PBEsol+SOC predicts that CePd2Ge2 (space group I4/mmm) has a density of electronic states g(E) within roughly 0.4 eV on either side of the Fermi level of 1.957 states/eV per atom, a largest atomic spin magnetic moment of 0.387 Bohr magnetons and a magnitude of the largest atomic orbital magnetic moment of 0.404 Bohr magnetons. In experiments on it, the ordered moment is 0.85 μB (ThCr2Si2-type tetragonal, powder, for Ce, 1.8 K, neutron diffraction).
BEEF-vdW gives a neutral Ir vacancy in HfZrIr4Zn2 (space group P4/mmm) (32-atom cell) a density of electronic states g(E) within roughly 0.4 eV on either side of the Fermi level of 0.282 states/eV per atom.
r2SCAN+D3(BJ) gives an arsenic substitutional on sulfur in 1T-niobium disulphide (1 in 18) a density of electronic states g(E) within roughly 0.4 eV on either side of the Fermi level of 0.514 states/eV per atom.
MN15-L gives TaFe4Au (space group F-43m) a density of electronic states g(E) within roughly 0.4 eV on either side of the Fermi level of 0.643 states/eV per atom, a near-EF spin polarization of -38.40 % and a largest atomic spin magnetic moment of 2.844 Bohr magnetons.
rMS-RPBEl predicts that a magnesium substitutional on aluminum in A15 Mo3Al (1 in 8) has a density of electronic states g(E) within roughly 0.4 eV on either side of the Fermi level of 0.423 states/eV per atom.
HSE gives Ta5GaSi2 (space group I4/mcm) a density of electronic states g(E) within roughly 0.4 eV on either side of the Fermi level of 0.203 states/eV per atom.
GGA-PBEsol gives a neutral magnesium vacancy in MgSc2Sn (space group P4/mmm) (32-atom cell) a density of electronic states g(E) within roughly 0.4 eV on either side of the Fermi level of 0.969 states/eV per atom.
r²SCAN predicts that a zinc substitutional on cobalt in TaCo2Al (space group Fm-3m) (1 in 16) (remark: doubtful: the average over energy may be far from the value at the Fermi level itself, and can even change the other way) has a density of electronic states g(E) within roughly 0.4 eV on either side of the Fermi level of 0.226 states/eV per atom and a near-EF spin polarization of 60.69 %.
GGA-PBEsol predicts that Ti6N (space group P-31m) has a density of electronic states g(E) within roughly 0.4 eV on either side of the Fermi level of 0.965 states/eV per atom.
HSE12s gives Ge4Si5C3 (space group P3m1) a density of electronic states g(E) within roughly 0.4 eV on either side of the Fermi level of 0.118 states/eV per atom.
LAK gives MgLaAg (space group P-62m) a density of electronic states g(E) within roughly 0.4 eV on either side of the Fermi level of 0.902 states/eV per atom.
GGA-PBEsol predicts that Gd2Co2BC3 (space group P1) has a density of electronic states g(E) within roughly 0.4 eV on either side of the Fermi level of 0.473 states/eV per atom, a near-EF spin polarization of 8.35 %, a largest atomic spin magnetic moment of 6.910 Bohr magnetons and a formation energy referenced to the Cc phases of GdCoC2 and GdCoB2 of -7.752 meV/atom.